## tetragonal ordered CdS0.6Se0.4 (space group No. 119), +2% uniaxial strain along [001], other dimensions held
SevenNet-l3i5 (machine-learned potential) results
remark: without LO-TO splitting
maximum zone-center phonon frequency (no LO-TO splitting): 254 cm^-1

## tetragonal NbPdSi (space group No. 107)
GGA-PBEsol results
remark: without LO-TO splitting
maximum zone-center phonon frequency (no LO-TO splitting): 343 cm^-1

## Ruddlesden-Popper Ba2SnO4 (space group I4/mmm)
r2SCAN+D3(BJ) results
remark: without LO-TO splitting
maximum zone-center phonon frequency (no LO-TO splitting): 619 cm^-1

## tetragonal Sc2AsSe (space group No. 123)
LDA results
remark: without LO-TO splitting
maximum zone-center phonon frequency (no LO-TO splitting): 269 cm^-1

## trigonal HfMoSi2C4 (space group No. 156), -1% biaxial strain in the (0001) plane
SevenNet-l3i5 (machine-learned potential) results
remark: without LO-TO splitting
maximum zone-center phonon frequency (no LO-TO splitting): 820 cm^-1

## tetragonal BeHg3S4 (space group No. 121)
HSE results
remark: without LO-TO splitting
maximum zone-center phonon frequency (no LO-TO splitting): 494 cm^-1

## tetragonal BaMnAs (space group No. 129), on the lattice of BaMnP
r²SCAN results
remark: doubtful; without LO-TO splitting
maximum zone-center phonon frequency (no LO-TO splitting): 280 cm^-1

## tetragonal MoNiGa (space group No. 107)
GGA-PBEsol results
remark: without LO-TO splitting
maximum zone-center phonon frequency (no LO-TO splitting): 243 cm^-1

## TiCu3 (space group P4/mmm)
GGA-PBEsol results
remark: without LO-TO splitting
maximum zone-center phonon frequency (no LO-TO splitting): 268 cm^-1

## Ni2Ga2Sn (space group P-3m1), -3% biaxial strain in the (0001) plane
HSE results
remark: without LO-TO splitting
maximum zone-center phonon frequency (no LO-TO splitting): 248 cm^-1

## InB3As2Sb2 (space group P-4m2), on the lattice of InB3P2Sb2
r²SCAN results
remark: without LO-TO splitting
maximum zone-center phonon frequency (no LO-TO splitting): 657 cm^-1

## Sc4CS3 (space group I4/mmm)
PET-OMAD-S (machine-learned potential) results
remark: without LO-TO splitting
maximum zone-center phonon frequency (no LO-TO splitting): 524 cm^-1

## CdO (space group I4/m)
r²SCAN results
remark: without LO-TO splitting
maximum zone-center phonon frequency (no LO-TO splitting): 555 cm^-1
experiment: CdO (rocksalt, Fm-3m): highest zone-centre phonon 262 cm⁻¹ (infrared measurements)

## orthorhombic Co4AlIn2Ge (space group No. 47)
CHGNet 0.3.0 (machine-learned potential) results
remark: without LO-TO splitting
maximum zone-center phonon frequency (no LO-TO splitting): 262 cm^-1

## orthorhombic ordered YSb0.2P0.8 (space group No. 71)
r²SCAN results
remark: without LO-TO splitting
maximum zone-center phonon frequency (no LO-TO splitting): 307 cm^-1

## orthorhombic CoB (space group No. 62), +4.5% shear strain between [001] and [010]
HISS results
remark: without LO-TO splitting
maximum zone-center phonon frequency (no LO-TO splitting): 761 cm^-1

## trigonal TiMoS2Te2 (space group No. 156)
vdW-DF-cx results
remark: without LO-TO splitting
maximum zone-center phonon frequency (no LO-TO splitting): 395 cm^-1

## Pb5Se4Te (space group R-3m), +1% biaxial strain in the (0001) plane
r²SCAN results
remark: without LO-TO splitting
maximum zone-center phonon frequency (no LO-TO splitting): 144 cm^-1

## ilmenite-type ZnSiO3 (space group No. 148), -1.5% uniaxial strain along [1-100]
MACE-MPA-0 (machine-learned potential) results
remark: without LO-TO splitting
maximum zone-center phonon frequency (no LO-TO splitting): 760 cm^-1

## tetragonal AgCuIn2S4 (space group No. 82)
r²SCAN results
remark: without LO-TO splitting
maximum zone-center phonon frequency (no LO-TO splitting): 319 cm^-1

## monoclinic Na2TiCrS4 (space group No. 10), on the lattice of Na2TiCrSe4
MACE-MPA-0 (machine-learned potential) results
remark: without LO-TO splitting
maximum zone-center phonon frequency (no LO-TO splitting): 267 cm^-1

## triclinic Li2TlBiI4Br2 (space group No. 1)
GGA-PBEsol results
remark: without LO-TO splitting
maximum zone-center phonon frequency (no LO-TO splitting): 233 cm^-1

## cubic ScNbO4 (space group No. 216), on the lattice of AlNbO4
vdW-DF3-opt1 results
remark: without LO-TO splitting
maximum zone-center phonon frequency (no LO-TO splitting): 1214 cm^-1

## orthorhombic Mg3Hf2TiIr3Al3 (space group No. 44)
GGA-PBEsol results
remark: without LO-TO splitting
maximum zone-center phonon frequency (no LO-TO splitting): 385 cm^-1

## cubic Ni4N (space group No. 221)
r²SCAN results
remark: without LO-TO splitting
maximum zone-center phonon frequency (no LO-TO splitting): 553 cm^-1

## tetragonal Ti2Pt2SnSi (space group No. 115)
GGA-PBEsol results
remark: without LO-TO splitting
maximum zone-center phonon frequency (no LO-TO splitting): 324 cm^-1

## In4PBi2Sb (space group P-4m2)
PET-OMAD-S (machine-learned potential) results
remark: without LO-TO splitting
maximum zone-center phonon frequency (no LO-TO splitting): 262 cm^-1

## 2H-YCuO2 (space group No. 194)
GGA-PBEsol results
remark: without LO-TO splitting
maximum zone-center phonon frequency (no LO-TO splitting): 730 cm^-1

## cubic CaMgScIn (space group No. 216)
HSE results
remark: without LO-TO splitting
maximum zone-center phonon frequency (no LO-TO splitting): 229 cm^-1

## FeGaGe (space group F-43m)
LDA results
remark: without LO-TO splitting
maximum zone-center phonon frequency (no LO-TO splitting): 230 cm^-1

## alpha-PbO, +3% biaxial strain in the (110) plane, other dimensions held
optB88-vdW results
remark: without LO-TO splitting
maximum zone-center phonon frequency (no LO-TO splitting): 388 cm^-1

## rhombohedral Sr2BN2I (space group No. 166)
r²SCAN results
remark: without LO-TO splitting
maximum zone-center phonon frequency (no LO-TO splitting): 1739 cm^-1